crystal	space group	system	measured	theory	remark	volume [Å³/atom]
rhombohedral Zn6HgS6Se	R3m	-	-	r2SCAN+rVV10	-	20.6
SnF4	I-43m	-	SnF4 (I4/mmm): volume = 13.01 Å³/atom (diffraction)	r2SCAN+D3(BJ)	doubtful: two programs disagree under rVV10	13.1
Zr2TiAl	Fm-3m	-	-	DFT (PBEsol)	-	19.2
tetragonal Y2O2BrI	P4mm	-	-	r2SCAN+D3(BJ)	-	22.0
delafossite YCuO2	R-3m	(11-20)-plane biaxial strain: -2%	-	r2SCAN meta-GGA	-	15.0
rhombohedral CaSb2ZrO6	R3	-	-	MACE-MPA-0 (machine-learned potential)	-	17.2
orthorhombic SbNO	I212121	-	-	DFT-LDA	-	18.9
Mg2Zr2Al	I4/mmm	-	-	HSE12	-	21.1
monoclinic Sr4Au2AsP	P2/m	-	-	DFT (PBEsol)	-	30.5
hexagonal Zr2CSb	P63/mmc	-	-	CHGNet 0.3.0 (machine-learned potential)	-	18.3
rhombohedral scandium thallium indium chloride ScTl2InCl6	R3	ε_[1-100] = +3%, uniaxial	-	MACE-MPA-0 (machine-learned potential)	-	34.1
CsSrIrH6	F-43m	-	-	rev-vdW-DF2	-	15.2
monoclinic TaNbAsP	Cm	-	-	r2SCANh	-	16.5
CaZnAgSi2	I-4m2	-	-	N12	-	17.5
stannite-type Cu2HgSiTe4	-	ε_[100] = +1.6%, uniaxial	-	PET-OMat-S (machine-learned potential)	-	28.8
monoclinic zirconium gallium nitride Zr2GaN	C2/m	-	-	DFT (PBEsol)	-	15.7